Q: What does r²SCAN+U give for Zn2Mn3O8 [#212]?
A: The largest site-resolved magnetic moment is 2.55 μB, the saturation magnetic polarisation J_s is 0.77 T and the E(lowest non-FM order) − E(FM) is 1.9 meV per magnetic atom.

Q: What does r²SCAN+U give for CaMn8O16 [#7] (remark: the magnetic order is undecided)?
A: The largest site-resolved magnetic moment is 3.27 μB, the saturation magnetic polarisation J_s is 0.00 T and the E(lowest non-FM order) − E(FM) is -1 meV per magnetic atom.

Q: What does r2SCAN give for Li2CuF4 [#7]?
A: The largest site-resolved magnetic moment is 0.77 μB, the saturation magnetic polarisation J_s is 0.00 T and the E(lowest non-FM order) − E(FM) is -1 meV per magnetic atom.

Q: What does BEEF-vdW give for BaGdO2 [#166] (remark: the magnetic order is undecided)?
A: The largest site-resolved magnetic moment is 6.77 μB, the saturation magnetic polarisation J_s is 0.00 T, the abs(P(E_F)) is 0.00 % and the E(lowest non-FM order) − E(FM) is -4 meV per magnetic atom.

Q: What does r2SCAN give for Co5Ga6 [#71]?
A: The largest site-resolved magnetic moment is 0.80 μB, the saturation magnetic polarisation J_s is 0.00 T and the abs(P(E_F)) is 0.00 %.

Task: estimate the r2SCAN result for LaScGe [#139].
Answer: largest site-resolved magnetic moment 0.26 μB, saturation magnetic polarisation J_s 0.15 T, abs(P(E_F)) 62 % and E(lowest non-FM order) − E(FM) 10 meV per magnetic atom

Q: What does r2SCAN give for Ba2DyCu2CoO7 [#46] (remark: 4f moments left out)?
A: The largest site-resolved magnetic moment is 2.61 μB, the saturation magnetic polarisation J_s is 0.00 T, the abs(P(E_F)) is 0.00 % and the E(lowest non-FM order) − E(FM) is -55 meV per magnetic atom.

Q: What does HSE06 give for MnWO4 [#13]?
A: The largest site-resolved magnetic moment is 4.20 μB, the saturation magnetic polarisation J_s is 0.00 T and the E(lowest non-FM order) − E(FM) is -9 meV per magnetic atom.
When it is measured, the ordered moment is 4.6 μB (for Mn, at a low temperature, by neutron powder diffraction, on a polycrystal).